DFT results

CoSbTe in P213
functional: SevenNet-0 (machine-learned potential)
isotropic shear modulus μ (Hill approximation): 31.59 GPa
Hill Young's modulus EH: 85.69 GPa
stiffness matrix element C11: 143.6 GPa
stiffness matrix element C12: 77.09 GPa
stiffness matrix element C44: 30.52 GPa
frequency of the highest optical mode at Γ in the computed cell: 174.3 cm^-1

In2SeMoO8 in Cmmm
functional: MACE-MPA-0 (machine-learned potential)
isotropic shear modulus μ (Hill approximation): 63.76 GPa
Hill Young's modulus EH: 166.8 GPa
isotropic Poisson ratio (VRH): 0.308
aggregate compressional wave velocity VP: 6.286 km/s
transverse sound velocity vt of the polycrystalline aggregate: 3.313 km/s
Debye temperature ΘD from the average sound velocity: 472.8 K

PbAlBHfSe6 in R3
functional: PBEsol
isotropic shear modulus μ (Hill approximation): 14.25 GPa
Hill Young's modulus EH: 37.75 GPa
frequency of the highest optical mode at Γ in the computed cell: 668.2 cm^-1
isotropic Poisson ratio (VRH): 0.325
aggregate compressional wave velocity VP: 3.040 km/s
transverse sound velocity vt of the polycrystalline aggregate: 1.549 km/s

Pb3ZrTi2O9 in P4mm
functional: MACE-MPA-0 (machine-learned potential)
isotropic shear modulus μ (Hill approximation): 22.74 GPa
Hill Young's modulus EH: 60.90 GPa
stiffness matrix element C11: 165.0 GPa
stiffness matrix element C12: 79.69 GPa
stiffness matrix element C13: 49.98 GPa
stiffness matrix element C33: 44.92 GPa

ScTi2Al4 in I4/mmm
functional: PET-MAD-S 1.6 (machine-learned potential)
isotropic shear modulus μ (Hill approximation): 61.63 GPa
Hill Young's modulus EH: 150.8 GPa
stiffness matrix element C11: 176.0 GPa
stiffness matrix element C12: 66.16 GPa
stiffness matrix element C13: 57.21 GPa
stiffness matrix element C33: 120.0 GPa

Hg2MoWO8 in C2
functional: PBEsol
isotropic shear modulus μ (Hill approximation): 32.86 GPa
Hill Young's modulus EH: 85.61 GPa
frequency of the highest optical mode at Γ in the computed cell: 913.9 cm^-1
ΔE_mix vs. C2/c HgWO4 and C2/c HgMoO4: -0.513 meV/atom
isotropic Poisson ratio (VRH): 0.303
aggregate compressional wave velocity VP: 3.752 km/s

KRbCa2AsSb in P4mm
functional: LDA
isotropic shear modulus μ (Hill approximation): 9.90 GPa
Hill Young's modulus EH: 25.98 GPa
stiffness matrix element C11: 46.04 GPa
stiffness matrix element C12: 4.87 GPa
stiffness matrix element C13: 17.04 GPa

AgCd2GaSe2S2 in Fmm2
functional: LDA
isotropic shear modulus μ (Hill approximation): 19.12 GPa
Hill Young's modulus EH: 52.24 GPa
frequency of the highest optical mode at Γ in the computed cell: 328.9 cm^-1
isotropic Poisson ratio (VRH): 0.366
aggregate compressional wave velocity VP: 4.088 km/s
transverse sound velocity vt of the polycrystalline aggregate: 1.879 km/s

Ra2Be4AsP3 in Amm2
functional: PBEsol
isotropic shear modulus μ (Hill approximation): 50.64 GPa
Hill Young's modulus EH: 121.9 GPa
frequency of the highest optical mode at Γ in the computed cell: 553.3 cm^-1
ΔE_mix vs. I4/mmm RaBe2P2 and I4/mmm RaBe2As2: 2.104 meV/atom
isotropic Poisson ratio (VRH): 0.204
aggregate compressional wave velocity VP: 4.822 km/s

aluminum niobate in F-43m
functional: PBEsol
isotropic shear modulus μ (Hill approximation): 20.52 GPa
Hill Young's modulus EH: 57.47 GPa
ΔE relative to C2/m: 115.3 meV/atom
isotropic Poisson ratio (VRH): 0.401
aggregate compressional wave velocity VP: 7.586 km/s

V4RhAu3 in I4/mmm
functional: SevenNet-0 (machine-learned potential)
isotropic shear modulus μ (Hill approximation): 38.46 GPa
Hill Young's modulus EH: 107.0 GPa
stiffness matrix element C11: 219.5 GPa
stiffness matrix element C12: 144.7 GPa
stiffness matrix element C13: 131.2 GPa
stiffness matrix element C33: 220.4 GPa

Ti2ZrMoN4 in P-6m2
functional: PET-OMAD-S (machine-learned potential)
isotropic shear modulus μ (Hill approximation): 143.8 GPa
Hill Young's modulus EH: 366.0 GPa
stiffness matrix element C11: 445.7 GPa
stiffness matrix element C12: 131.2 GPa
stiffness matrix element C13: 183.5 GPa
stiffness matrix element C33: 550.6 GPa

Ca2AgAs in Fm-3m
functional: MACE-MPA-0 (machine-learned potential)
isotropic shear modulus μ (Hill approximation): 16.52 GPa
Hill Young's modulus EH: 43.43 GPa
stiffness matrix element C11: 75.04 GPa
stiffness matrix element C12: 20.96 GPa
stiffness matrix element C44: 11.75 GPa
isotropic Poisson ratio (VRH): 0.314

ScTiInAl in I4/mmm
functional: PET-OMat-S (machine-learned potential)
isotropic shear modulus μ (Hill approximation): 43.09 GPa
Hill Young's modulus EH: 109.3 GPa
stiffness matrix element C11: 126.5 GPa
stiffness matrix element C12: 50.59 GPa
stiffness matrix element C13: 63.06 GPa
stiffness matrix element C33: 102.3 GPa

NbWRuC3 in Cm
functional: PET-OMAD-S (machine-learned potential)
isotropic shear modulus μ (Hill approximation): 182.2 GPa
Hill Young's modulus EH: 459.9 GPa
isotropic Poisson ratio (VRH): 0.262
aggregate compressional wave velocity VP: 7.148 km/s
transverse sound velocity vt of the polycrystalline aggregate: 4.057 km/s
Debye temperature ΘD from the average sound velocity: 616.2 K

HfTaGa in Fmmm
functional: MACE-MPA-0 (machine-learned potential)
isotropic shear modulus μ (Hill approximation): 59.36 GPa
Hill Young's modulus EH: 157.9 GPa
isotropic Poisson ratio (VRH): 0.330
aggregate compressional wave velocity VP: 4.201 km/s
transverse sound velocity vt of the polycrystalline aggregate: 2.118 km/s
Debye temperature ΘD from the average sound velocity: 270.0 K

scandium niobate in C2/c
functional: PBEsol
isotropic shear modulus μ (Hill approximation): 55.47 GPa
Hill Young's modulus EH: 149.5 GPa
frequency of the highest optical mode at Γ in the computed cell: 794.0 cm^-1
isotropic Poisson ratio (VRH): 0.347
aggregate compressional wave velocity VP: 6.774 km/s
transverse sound velocity vt of the polycrystalline aggregate: 3.275 km/s

LaSc2Ni in P4/mmm
functional: PET-OMat-S (machine-learned potential)
isotropic shear modulus μ (Hill approximation): 23.79 GPa
Hill Young's modulus EH: 61.59 GPa
stiffness matrix element C11: 98.71 GPa
stiffness matrix element C12: 36.13 GPa
stiffness matrix element C13: 36.00 GPa
stiffness matrix element C33: 54.73 GPa

AgTl3As2Se2 in P-4m2
functional: PET-OMAD-S (machine-learned potential)
isotropic shear modulus μ (Hill approximation): 16.74 GPa
Hill Young's modulus EH: 44.81 GPa
stiffness matrix element C11: 75.48 GPa
stiffness matrix element C12: 25.68 GPa
stiffness matrix element C13: 39.28 GPa
stiffness matrix element C33: 57.60 GPa

silver indium telluride in P-4m2
functional: r2SCAN
isotropic shear modulus μ (Hill approximation): 14.11 GPa
Hill Young's modulus EH: 38.08 GPa
ΔE relative to I-42d: 10.92 meV/atom
isotropic Poisson ratio (VRH): 0.349
aggregate compressional wave velocity VP: 3.232 km/s
observed: AgInTe2 (I-42d): longitudinal speed of sound = 3.125 km/s (polycrystal, 295 K, ultrasonic pulse-echo)

CsCu3Se2 in P-3m1
functional: PET-MAD-S 1.6+D3(BJ) (machine-learned potential)
isotropic shear modulus μ (Hill approximation): 6.63 GPa
Hill Young's modulus EH: 17.79 GPa
stiffness matrix element C11: 34.59 GPa
stiffness matrix element C12: 12.05 GPa
stiffness matrix element C13: 16.18 GPa
stiffness matrix element C33: 18.25 GPa

Rh3Pd3Zn3In2Ga in Cmm2
functional: PET-OMat-S (machine-learned potential)
isotropic shear modulus μ (Hill approximation): 43.57 GPa
Hill Young's modulus EH: 118.7 GPa
frequency of the highest optical mode at Γ in the computed cell: 211.4 cm^-1
isotropic Poisson ratio (VRH): 0.362
aggregate compressional wave velocity VP: 4.448 km/s
transverse sound velocity vt of the polycrystalline aggregate: 2.070 km/s

platinum
functional: PET-OMAD-S (machine-learned potential)
isotropic shear modulus μ (Hill approximation): 39.66 GPa
Hill Young's modulus EH: 113.3 GPa
stiffness matrix element C11: 296.9 GPa
stiffness matrix element C12: 246.9 GPa
stiffness matrix element C44: 54.09 GPa
isotropic Poisson ratio (VRH): 0.428
observed: shear modulus = 61 GPa (polycrystal, 291 K, pure, cast), Young's modulus = 171 GPa (fcc, 293 K, static), C11 = 348.7 GPa (single crystal, 300 K, inelastic X-ray scattering), C12 = 251 GPa (fcc), C44 = 76.5 GPa (fcc), Poisson's ratio = 0.3961 (298 K, quasi-isotropic)

HfPtNi2 in P4/mmm
functional: SevenNet-0 (machine-learned potential)
isotropic shear modulus μ (Hill approximation): 59.93 GPa
Hill Young's modulus EH: 161.7 GPa
stiffness matrix element C11: 277.9 GPa
stiffness matrix element C12: 173.5 GPa
stiffness matrix element C13: 124.7 GPa
stiffness matrix element C33: 226.1 GPa